compound	symmetry	experiment	method	remark	result
Sr3TaVO8	R3m	-	TM	doubtful	hole effective mass m_h* harmonically averaged over directions 2.355 m₀
BaSnO3	R-3c	BaSnO3 (Pm-3m): volume 13.87 Å³/atom (diffraction)	SevenNet-0 (machine-learned potential)	doubtful	mean atomic volume 14.7 A^3/atom